Zr3HfN2 in P-3m1, without spin polarization by r²SCAN -> atomic volume 16 A^3/atom
ZnRu3Tm4 in Im-3m by r²SCAN -> atomic volume 19 A^3/atom
Zn2HgSeS2 in Cmc21 by r2SCAN+rVV10 -> atomic volume 22 A^3/atom
CdTlLiSe3 in Cm by r2SCAN+rVV10 -> atomic volume 27 A^3/atom
MoAl12Sr7O24Se2 in Cm by r²SCAN -> atomic volume 17 A^3/atom
Ba2Ti3Nb4O18 in P21/c by r2SCAN+U -> atomic volume 13 A^3/atom
LiMgN in Pnma by HSE -> atomic volume 10 A^3/atom
TiO2(B) by r2SCAN+rVV10 -> atomic volume 12 A^3/atom; vs expt.: TiO2 (P42/mnm): volume 10.41 Å³/atom (diffraction)
ScAs5 in P21/m by r²SCAN -> atomic volume 22 A^3/atom
Pd5Y3 in P-62m by r2SCAN+rVV10 -> atomic volume 20 A^3/atom
V3Ca7N9 in P21/m by r²SCAN -> atomic volume 14 A^3/atom
YLa2As2 in P4/mbm by r²SCAN -> atomic volume 27 A^3/atom
Cu4Zr3Ge6 in I4/mmm by revTPSS -> atomic volume 16 A^3/atom
Ir3Ti2Li in P-3m1 by r²SCAN -> atomic volume 14 A^3/atom
YPd5Au2 in I4/mmm by r²SCAN -> atomic volume 17 A^3/atom
wurtsalt ZnZrN2 in P3m1 by HSE06+D3 -> atomic volume 12 A^3/atom